Calculated properties

PET-MAD-S 1.6 (machine-learned potential) gives ordered HgTe<sub>0.75</sub>S<sub>0.25</sub> (Cmmm, #65) (remark: without LO-TO splitting) a top optical phonon of 271 cm-1. DFT-PBE predicts that a freestanding sheet of Sb<sub>2</sub>Te<sub>3</sub> (antimony telluride) (in-plane strain: +3%, biaxial) (remark: without LO-TO splitting) has a top optical phonon of 158 cm-1. SCAN gives LiC (Immm) (+4.5% biaxial strain in the (001) plane) (remark: without LO-TO splitting) a top optical phonon of 1910 cm-1. In the lab, unstrained LiC (Immm) shows a highest zone-centre phonon of 1872 cm⁻¹ (powder, Raman at room temperature). vdW-DF-cx gives ordered Cd<sub>0.5</sub>Mg<sub>0.5</sub>S<sub>0.5</sub>Se<sub>0.5</sub> (P3m1, #156) (remark: without LO-TO splitting) a top optical phonon of 322 cm-1. SevenNet-0 (machine-learned potential) gives ordered Si<sub>0.5</sub>Ge<sub>0.25</sub>Sn<sub>0.25</sub> (P3m1, #156) (remark: without LO-TO splitting) a top optical phonon of 344 cm-1. r²SCAN+rVV10 predicts that 1T-niobium ditelluride (P-3m1, #164) (remark: without LO-TO splitting) has a top optical phonon of 263 cm-1. When NbTe2 (monoclinic distorted 1T, C2/m) is measured, the highest zone-centre phonon is 254.1 cm⁻¹ (Raman spectroscopy). PET-MAD-S 1.6+D3(BJ) (machine-learned potential) predicts that InS (indium monosulfide) (P-6m2, #187) (remark: without LO-TO splitting) has a top optical phonon of 304 cm-1. In the lab, InS (Pnnm) shows a highest zone-centre phonon of 317.6 cm⁻¹ (single crystal, 300 K, Raman scattering). DFT-PBEsol predicts that ordered Mg<sub>0.75</sub>Zn<sub>0.25</sub>O (C2/m, #12) (remark: without LO-TO splitting) has a top optical phonon of 550 cm-1. MACE-MPA-0 (machine-learned potential) predicts that AgBi<sub>3</sub> (Pm-3m, #221) (remark: without LO-TO splitting) has a top optical phonon of 46 cm-1. MACE-MPA-0 (machine-learned potential) predicts that TiFe<sub>2</sub>Co<sub>2</sub>Ni<sub>7</sub> (P-4m2, #115) (remark: without LO-TO splitting) has a top optical phonon of 265 cm-1. DFT-PBEsol gives Y<sub>2</sub>Se<sub>2</sub>Te (I-4m2, #119) (remark: without LO-TO splitting) a top optical phonon of 227 cm-1. SevenNet-0+D3(BJ) (machine-learned potential) predicts that orthorhombic dicalcium silicide (Pnma, #62) (-3% [010] uniaxial strain, lateral dimensions fixed) (remark: without LO-TO splitting) has a top optical phonon of 268 cm-1. PET-OMat-S (machine-learned potential) predicts that CoNi<sub>3</sub>B<sub>2</sub> (Fmm2, #42) (remark: without LO-TO splitting) has a top optical phonon of 492 cm-1. GFN1-xTB (tight binding) predicts that rock salt silicon carbide (Fm-3m, #225) ([111] axis strained uniaxially by +3.6%) (remark: without LO-TO splitting) has a top optical phonon of 262 cm-1. Experiment gives unstrained SiC (3C (zinc blende), F-43m) a highest zone-centre phonon of 797.5 cm⁻¹ (292 K, FTIR reflectance). MACE-MPA-0 (machine-learned potential) predicts that α-cobalt (P6<sub>3</sub>/mmc, #194) (remark: without LO-TO splitting) has a top optical phonon of 246 cm-1. revPBE+D3(BJ) gives zinc blende indium arsenide (-3% isotropic strain within the (001) plane) (remark: doubtful: the smearing may have much effect on the result; without LO-TO splitting) a top optical phonon of 227 cm-1. Experimentally, unstrained InAs (F-43m) has a highest zone-centre phonon of 221.8 cm⁻¹ (polycrystal, 295 K, micro-Raman). DFT-PBEsol gives WMo (Cmmm) (+2% biaxial strain in the (100) plane, other dimensions held) (remark: without LO-TO splitting) a top optical phonon of 224 cm-1. DFT-PBE predicts that ordered Hg<sub>0.25</sub>Zn<sub>0.75</sub>S (P3m1, #156) (-1.5% isotropic strain within the (0001) plane) (remark: without LO-TO splitting) has a top optical phonon of 327 cm-1. PET-OMat-S (machine-learned potential) predicts that IrCo7Si4 (Pmm2) (remark: without LO-TO splitting) has a top optical phonon of 433 cm-1. DFT-PBEsol gives ordered Ge<sub>0.25</sub>Si<sub>0.75</sub>O<sub>2</sub> (Pmmm, #47) (strained +2.25% in shear between [001] and [100]) (remark: without LO-TO splitting) a top optical phonon of 913 cm-1. PET-MAD-S 1.6 (machine-learned potential) predicts that zinc blende Si<sub>0.5</sub>Ge<sub>0.5</sub> (F-43m, #216) (-0.8% isotropic strain within the (110) plane) (remark: without LO-TO splitting) has a top optical phonon of 420 cm-1. Measurements on Si0.5Ge0.5 (diamond-type random alloy, Fd-3m) find a highest zone-centre phonon of 490 cm⁻¹ (film, 300 K, Raman scattering). DFT-PBEsol predicts that L12 PdCu<sub>3</sub> (+1% isotropic strain within the (111) plane) (remark: without LO-TO splitting) has a top optical phonon of 248 cm-1. DFT-PBEsol gives Ag<sub>2</sub>Cd (I4/mmm, #139) (+0.75% isotropic strain within the (001) plane) (remark: without LO-TO splitting) a top optical phonon of 137 cm-1. MACE-MPA-0 (machine-learned potential) predicts that MnCoP (P-62m, #189) (remark: without LO-TO splitting) has a top optical phonon of 392 cm-1. DFT-PBEsol gives ZnRh (Pm-3m, #221) (remark: without LO-TO splitting) a top optical phonon of 232 cm-1. EAM (force field) predicts that W7Co (Im-3m) (remark: without LO-TO splitting) has a top optical phonon of 244 cm-1. CHGNet 0.3.0 (machine-learned potential) predicts that Ga4As3Sb (Pmm2) (remark: without LO-TO splitting) has a top optical phonon of 143 cm-1. PBEsol+SOC predicts that CaB<sub>6</sub> (calcium hexaboride) (Pm-3m, #221) (remark: doubtful: differences from other cells or methods may come from unequal k-meshes, smearings or other settings; without LO-TO splitting) has a top optical phonon of 1278 cm-1. When it is measured, the highest zone-centre phonon is 1279 cm⁻¹ (powder, Raman at ambient pressure). MACE-MPA-0+D3(BJ) (machine-learned potential) predicts that MoSSe (P6<sub>3</sub>mc, #186) (+1.6% isotropic strain within the (0001) plane) (remark: without LO-TO splitting) has a top optical phonon of 423 cm-1. In the lab, MoSSe (Janus 2H-type monolayer, P3m1) shows a highest zone-centre phonon of 444 cm⁻¹ (monolayer, 10 K, Raman). PET-MAD-S 1.6 (machine-learned potential) predicts that B<sub>2</sub>NP (R3m, #160) ([0001] axis strained uniaxially by +0.8%) (remark: without LO-TO splitting) has a top optical phonon of 994 cm-1. SevenNet-l3i5 (machine-learned potential) predicts that YGaN<sub>2</sub> (P-4m2, #115) (remark: without LO-TO splitting) has a top optical phonon of 574 cm-1. MACE-MPA-0 (machine-learned potential) gives Al<sub>4</sub>GeO<sub>8</sub> (C2/m, #12) (remark: without LO-TO splitting) a top optical phonon of 835 cm-1.